First-principles data

We ran r2SCAN meta-GGA on Sc3FeC4 (Immm) and found that its atomic volume is 11.2 Å³ per atom. Experiment gives it a volume of 11.16 Å³/atom (293 K, diffraction).
When Cu2ZnSiSeS3 (Cm) is calculated with r2SCAN meta-GGA, the κph,a (300 K, r2SCAN BTE) is 7.43 W m⁻¹ K⁻¹, the κph(300 K) parallel to b from the Peierls–Boltzmann equation at the r²SCAN level is 6.54 W m⁻¹ K⁻¹, the c-axis lattice thermal conductivity at 300 K from the Boltzmann transport equation with r2SCAN is 6.65 W m⁻¹ K⁻¹, the κ-weighted median phonon MFP (r2SCAN, BTE, 300 K) is 166.1 nm, the r2SCAN-BTE orientationally averaged lattice thermal conductivity at 300 K in the isotopically pure limit is 6.93 W m⁻¹ K⁻¹ and the r2SCAN BTE 4ph share of heat-carrying phonon scattering at T = 300 K is 12.2 %.
When In6TeO12 (R-3) is calculated with Boltzmann equation in r2SCAN, the off-diagonal share of the lattice thermal conductivity at 300 K from r2SCAN Boltzmann transport is 9.82 %, the r2SCAN Boltzmann-transport lattice thermal conductivity anisotropy (highest/lowest direction) at 300 K is 1.34, the 300 K lattice thermal conductivity (LTC) in the lowest-κ direction from r2SCAN Boltzmann transport calculations is 4.56 W m⁻¹ K⁻¹, the ⟨Γ/ω⟩ (phonon BTE, r2SCAN, 300 K) is 2.44 % and the average κL at 300 K (BTE, r2SCAN) is 5.07 W m⁻¹ K⁻¹.
When TiGeO4 (Cmmm) (gap: own, wavelength: 589, thickness: 500) is calculated with r2SCAN with independent particles and r2SCANh's gap, at 589 nm, the refractive index at 589 nm (for photon energies below the direct gap) is 2.306 and the refractive-index anisotropy Δn at 589 nm (when below the direct energy gap) is 0.172.
We ran linear response in r2SCAN on Cu2ZrGa (P6_3/mmc) and found that its electron-phonon coupling constant λ is 0.44.
We ran r2SCAN+U on the (001) surface plane of Ni2Te3O8 (C2/c) and found that its surface energy σ is 0.52 J/m².
When NaPrPb (P6_3/mmc) is calculated with r2SCAN meta-GGA, the incompressibility is 42 GPa.
When RuSi2 (Cmce) is calculated with an optimally tuned hybrid with spin-orbit coupling, the computed energy gap is 0.80 eV.